Crystal & Space group & Case & experimental value & Method & Enthalpy of formation [eV per atom] \\
\hline
BaN4Ti2Zn & Pmma, No. 51 & - & - & r²SCAN & -1.14 \\
Ba2WPN5 & P21 & - & - & r²SCAN & -0.94 \\
Sr$_{2}$La$_{2}$O$_{5}$ & C2/m & - & - & r²SCAN & -3.33 \\
Ba$_{2}$NbMoO$_{6}$ & P6$_{3}$/mmc & - & - & HSE06 & -2.72 \\
B2CoCuO5 & P-1, No. 2 & - & - & r2SCAN+U & -1.91 \\
MgFe$_{7}$V$_{4}$O$_{16}$ & P2/m & - & - & r²SCAN & -2.09 \\
Cu$_{2}$SiO$_{3}$ & Cmcm & - & - & r²SCAN & -1.62 \\
Ti$_{15}$TaN$_{16}$S$_{8}$ & P3m1 & - & - & r²SCAN & -1.60 \\
Ga$_{2}$SiO$_{3}$ & P1 & non-spin-polarized & - & r²SCAN & -1.99 \\
SiP$_{2}$N$_{4}$S & P2$_{1}$ & - & - & r²SCAN & -0.59 \\
CsK$_{2}$LiGe$_{4}$ & Pnma & - & - & HSEsol & -0.26 \\
Mn$_{2}$TaSi & Fm-3m & - & - & r²SCAN & -0.27 \\
CuCoAsO$_{5}$ & P-1 & - & - & r2SCAN+U+rVV10 & -1.19 \\
Mo$_{2}$N & P6$_{3}$/mmc & - & Mo2N (I41/amd): formation enthalpy = -81.89 kJ/mol (powder, 298 K, combustion calorimetry) & r²SCAN & -0.34 \\
Ti6Mn9BeGa2 & C2 & - & - & r²SCAN & -0.17 \\
Al2GeSb2 & Pmm2 & - & - & r2SCAN+rVV10 & -0.16 \\
CoGaGeO5 & Pnma & - & - & r2SCAN+U & -1.70 \\
NaSrOsTcO$_{6}$ & R3 & - & - & r²SCAN & -1.93 \\
LiTi(HF$_{2}$)F$_{4}$ & P-1 & - & - & HSEsol & -3.04 \\
CsCr2OsO6 & P63/mcm & - & - & r2SCAN+U & -1.93 \\
SrYSnSb3 & P-3m1 & - & - & r²SCAN & -0.85 \\
HfWRu & Pmma & - & - & r²SCAN & -0.47 \\
Ga$_{3}$O$_{2}$N & Cmce & - & - & r²SCAN & -1.34 \\
rock salt InN & Fm-3m & - & InN (P63mc): formation enthalpy = -4.8 kcal/mol (298 K) & r²SCAN & 0.07 \\
BaSb2Te4 & R-3m & - & - & HSEsol & -0.58 \\
Ba$_{3}$SrCu$_{2}$Se$_{4}$ & P2$_{1}$ & - & - & r²SCAN & -1.81 \\
CaBi(AsO$_{4}$)Cl$_{2}$ & P-1 & - & - & r2SCAN+rVV10 & -1.90 \\
B2 NiAl & Pm-3m & - & formation enthalpy = -28.1 kcal/mol (298 K) & r²SCAN & -0.68 \\
La2TiAu4O2 & Cmcm & - & - & r²SCAN & -1.60 \\
Fe$_{2}$Ni$_{2}$Ir & Pmma & - & - & r²SCAN & -0.08 \\
CrTa$_{17}$N$_{9}$ & Cm & - & - & r²SCAN & -0.98 \\
AuSn$_{5}$Ge & Cm & - & - & r²SCAN & 0.17 \\